Simulation summary

orthorhombic Ca8 N2 P2 Se1 Te1 (space group Amm2, #38) was studied in BEEF-vdW, where its volume equals 24 Å³ per atom.

Li2InAlSeS3 (space group Cm) was studied in r2SCAN+D3(BJ)-ATM, where its volume equals 21 Å³ per atom.

Within DFT-PBEsol, orthorhombic Hg2 Mg2 Se3 Te1 (space group Fmm2, #42) is found to have a volume of 29 Å³ per atom.

Within PET-OMat-S+D3(BJ) (machine-learned potential), monoclinic Cl2 Hf1 I2 (space group P2/c, #13) is found to have a volume of 34 Å³ per atom.

Within DFT-r2SCAN, aluminium nitride (-0.5% uniaxial strain along [0001]) is found to have a volume of 10 Å³ per atom. In experiments on unstrained AlN (P63mc), the volume is 10.43 Å³/atom (diffraction).

Ga5Al2SbAs6 (space group R3m) (+3% uniaxial strain along [11-20]) was studied in HISS+SOC, where its volume equals 24 Å³ per atom.

Within DFT (LDA), InGa2Al3Sb6 (space group P3m1) (-1% biaxial strain in the (11-20) plane) is found to have a volume of 29 Å³ per atom.

Within DFT-r2SCAN, cubic elemental tantalum (space group Im3̄m, #229) is found to have a volume of 18 Å³ per atom. In experiments on it, the volume is 18.06 Å³/atom (diffraction).

Within DFT-r2SCAN, cubic Co1 Ru1 V6 (space group Pm3̄, #200) is found to have a volume of 13 Å³ per atom.

monoclinic Ag1 Cd1 In1 Se3 (space group Cm, #8) was studied in DFT (LDA), where its volume equals 27 Å³ per atom.

Within r2SCAN+D3(BJ)-ATM, rhombohedral Ga1 Mg2 O6 Pt1 (space group R3, #146) is found to have a volume of 10 Å³ per atom.

Within SCAN+rVV10, Ca2LuS3 (space group P-3m1) is found to have a volume of 21 Å³ per atom.

Within DFT-HSE06, Cu2SnS3 (space group Cc) (at 6 GPa) is found to have a volume of 19 Å³ per atom. Measurements on Cu2SnS3 (Cc) at ambient pressure find a volume of 20.11 Å³/atom (diffraction).

Within DFT-HSE06, tetragonal Cl2 Mn1 O2 Sr2 (space group I4/mmm, #139) (-0.8% uniaxial strain along [001]) is found to have a volume of 19 Å³ per atom.

CdInAsS (space group R3m) was studied in DFT-PBEsol, where its volume equals 27 Å³ per atom.

Within r2SCANh, monoclinic Hg1 Pb2 S5 Sn2 (space group Cm, #8) is found to have a volume of 26 Å³ per atom.

orthorhombic Pd1 W4 (space group Fmmm, #69) was studied in DFT-HSE06, where its volume equals 16 Å³ per atom.

tetragonal Ge2 Pb1 Sn1 (space group P4̄m2, #115) was studied in DFT-PBEsol, where its volume equals 30 Å³ per atom.

trigonal Au1 Ca2 Zn6 (space group P3̄m1, #164) was studied in optB88-vdW, where its volume equals 19 Å³ per atom.

Within DFT-HSE06, rhombohedral Al2 C1 N1 O1 Sc1 (space group R3̄m, #166) (-3% uniaxial strain along [11-20]) is found to have a volume of 11 Å³ per atom.

trigonal In3 N1 Sb2 (space group P3m1, #156) was studied in DFT (LDA), where its volume equals 27 Å³ per atom.

tetragonal As1 Ba1 Ru1 (space group P4/nmm, #129) (+1% biaxial strain in the (001) plane) was studied in DFT-r2SCAN, where its volume equals 30 Å³ per atom.

Within HSEsol, CuGaSeS (space group Cc) is found to have a volume of 20 Å³ per atom.

orthorhombic Ba1 Mg1 Se2 (space group Pmmn, #59) was studied in PET-MAD-S 1.6 (machine-learned potential), where its volume equals 29 Å³ per atom.